First-principles data

| formula | space group | system | method | remark | cell volume per atom [Å^3/atom] | experimental value |
|---|---|---|---|---|---|---|
| LaLuAl2O6 | P4/mmm | P = 4 GPa | DFT (PBE) | - | 10.3 | - |
| Zn2SSe | P-4m2 | ε_biax = +1% in the (001) plane | DFT (PBEsol) | - | 20.9 | - |
| MgZn2Te3 | Cm | uniaxially strained by +3% along [100] | PET-MAD-S 1.6 (machine-learned potential) | - | 30.5 | - |
| half-Heusler MgCuSb | - | - | PET-OMat-S (machine-learned potential) | - | 20.2 | volume = 19.55 Å³/atom (diffraction) |
| IrNiSi | F-43m | - | DFT (LDA) | - | 13.5 | - |
| Ta2O4S | C2/m | P = 6 GPa | SevenNet-0 (machine-learned potential) | - | 20.0 | - |
| Ta5Ge3 | I4/mcm | ε_biax = -0.75% in the (001) plane | PET-OMat-S (machine-learned potential) | - | 16.7 | - |
| YInSc5N7 | Cm | ε_biax = -1% in the (001) plane | DFT (PBEsol) | - | 11.6 | - |
| Sn7Si5 | P3m1 | -2% biaxial strain in the (0001) plane | DFT (PBE) | - | 28.6 | - |
| wurtzite ZnO | P6_3mc | - | revPBE+D3(BJ) | - | 12.2 | volume = 11.90 Å³/atom (293 K, diffraction) |
| RbLaMnO3 | Imm2 | P = 2 GPa | DFT (PBEsol) | - | 14.8 | - |
| Ta2Co3Ge | P63/mmc | - | DFT (PBE) | - | 13.2 | - |
| NaBaCeSbO6 | F-43m | uniaxially strained by -0.5% along [111] | SevenNet-l3i5+D3(BJ) (machine-learned potential) | - | 15.0 | - |
| InAlGa2O6 | R3 | - | DFT (PBE) | - | 10.5 | - |
| WPdSi | Pnma | ε_biax = +1% in the (001) plane | PET-MAD-S 1.6 (machine-learned potential) | doubtful: it relaxed to a cell whose proportions differ from the given one's by over 8% | 14.7 | - |
| chalcopyrite CuGaSe2 | - | ε_biax = -1.6% in the (001) plane | DFT (LDA) | - | 20.8 | unstrained CuGaSe2 (I-42d): volume = 21.76 Å³/atom (293 K, diffraction) |
| B7N6P | I-4m2 | ε_biax = +1.5% in the (001) plane | DFT (PBEsol) | - | 6.7 | - |
| Au | Fm-3m | - | DFT (PBEsol) | - | 17.3 | volume = 16.96 Å³/atom (diffraction) |
| CuMnSb | I-4m2 | - | DFT (PBEsol) | - | 18.1 | - |
| SiO2 | R32 | - | PET-OMAD-S (machine-learned potential) | - | 16.2 | SiO2 (P3221): volume = 12.55 Å³/atom (diffraction) |
| TiNbCN | Cm | ε_biax = -1.5% in the (001) plane | PET-MAD-S 1.6 (machine-learned potential) | - | 10.3 | - |
| CdZn3S4 | Amm2 | - | MACE-MPA-0 (machine-learned potential) | - | 21.6 | - |
| Mn3Co3GaSi | P4mm | - | SevenNet-l3i5 (machine-learned potential) | doubtful: it relaxed to a cell whose proportions differ from the given one's by over 8% | 11.4 | - |
| Al2PSb | P3m1 | - | DFT (LDA) | - | 23.9 | - |
| GaInN2 | R-3m | - | DFT (PBE) | - | 11.5 | - |
| AlCu | Pm-3m | P = 4 GPa | DFT (PBE) | - | 12.9 | AlCu (C2/m) at ambient pressure: volume = 14.03 Å³/atom (diffraction) |
| NbW3Si4 | Pmm2 | - | DFT (PBEsol) | - | 15.0 | - |
| Th2GaH4 | I4/mcm | - | DFT (PBEsol) | - | 12.9 | - |
| GaBNAs | P-6m2 | - | r²SCAN+D3(BJ) | - | 16.9 | - |
| ZnCdC2O6 | R-3 | - | MACE-MPA-0 (machine-learned potential) | - | 10.9 | - |
| Al2SbAs | P-4m2 | - | SCAN | - | 25.9 | - |
| WMo3S8 | Cm | +1% uniaxial strain along [001] | GFN1-xTB (tight binding) | doubtful: it relaxed to a cell whose proportions differ from the given one's by over 8% | 17.5 | - |